According to DFT (r2SCAN), AlAg2Zr2 in P-3m1 has a theoretical energy band gap of 0.00 eV.

According to hybrid DFT (HSE06), LiAl7O2N6 in Pmc21 has a theoretical energy band gap of 5.46 eV.

At the hybrid DFT (HSE06) level, Li2FeCrO4 in C2/m shows a theoretical energy band gap of 2.58 eV.

According to DFT (r2SCAN), RuW2N in P-6m2 has a theoretical energy band gap of 0.00 eV.

At the hybrid DFT (HSE06) level, Zn3CaO4 in Pmn21 shows a theoretical energy band gap of 3.21 eV.

At the DFT (r2SCAN) level, ZrHf3Sc2C3N3 in P3m1 shows a theoretical energy band gap of 0.00 eV.

At the DFT (r2SCAN) level, Li3Ta8Ir8Al3Sn3Ge2 in R3m shows a theoretical energy band gap of 0.99 eV.

At the DFT (r2SCAN) level, IrNi4La in Cmmm shows a theoretical energy band gap of 0.00 eV.

According to hybrid DFT (HSE06), Cs4NaSnWO3F9 in P21/m has a theoretical energy band gap of 5.31 eV.

According to hybrid DFT (HSE06), NpAgO4 in Cmmm has a theoretical energy band gap of 1.28 eV.

According to hybrid DFT (HSE06), LaAuO2 in R-3m has a theoretical energy band gap of 3.72 eV.

At the DFT (r2SCAN) level, Al5Co24 in I-43m shows a theoretical energy band gap of 0.00 eV.

At the hybrid DFT (HSE06) level, Ca3SbBO3 in P63/mmc shows a theoretical energy band gap of 2.89 eV.

At the r2SCAN+rVV10 level, Ru4TiBa6CsO18 in P3m1 shows a theoretical energy band gap of 0.31 eV.

According to HSEsol, Al7NiAg7SiTe16 in P2 has a theoretical energy band gap of 0.00 eV.

At the HSEsol level, Sc6PtCl10 in P-1 shows a theoretical energy band gap of 1.27 eV.

According to DFT (r2SCAN), La4Si3O12 in I-43d has a theoretical energy band gap of 5.07 eV.

According to DFT (r2SCAN), PdMg6O8 in Fm-3m has a theoretical energy band gap of 2.57 eV.

At the hybrid DFT (HSE06) level, Ti2CdBa2O7 in P-421m shows a theoretical energy band gap of 5.18 eV.

At the hybrid DFT (HSE06) level, Cd2TlLiSe4 in I-42m shows a theoretical energy band gap of 1.54 eV.

According to hybrid DFT (HSE06), cesium sodium bismuth chloride (Cs2NaBiCl6) in Fm-3m has a theoretical energy band gap of 4.69 eV. Experimentally, it has an optical gap of 3.1 eV (powder, diffuse reflectance).

According to HSE06+D3, SiI3 in Pnma has a theoretical energy band gap of 3.66 eV.

At the DFT (r2SCAN) level, Os3Mg2Si in P63/mmc shows a theoretical energy band gap of 0.00 eV.

According to DFT (r2SCAN), ordered Mg0.25Zn0.75O in P63mc has a theoretical energy band gap of 1.94 eV. Measurements on Mg0.25Zn0.75O (alloy, P63mc) find a band gap of 3.83 eV (film, optical absorption).

According to DFT (r2SCAN), CmSiO4 in I41/amd has a theoretical energy band gap of 0.00 eV.

At the hybrid DFT (HSE06) level, chalcopyrite Ga0.5Al0.5As in I-42d shows a theoretical energy band gap of 2.08 eV.

At the r2SCAN+rVV10 level, Hg13Te2 in P-3m1 shows a theoretical energy band gap of 0.00 eV.

At the r2SCAN+rVV10 level, GaZn4SbSe8 in P-4 shows a theoretical energy band gap of 0.36 eV.

At the hybrid DFT (HSE06) level, TcMoW2TaO15 in P-1 shows a theoretical energy band gap of 2.69 eV.

According to r2SCAN+rVV10, W5MnSe12 in P-62m has a theoretical energy band gap of 0.00 eV.

At the hybrid DFT (HSE06) level, Hg3TeS2 in Cc (remark: without spin-orbit coupling) shows a theoretical energy band gap of 0.12 eV.

According to hybrid DFT (HSE06), In3Ir(BO3)4 in P-1 has a theoretical energy band gap of 3.42 eV.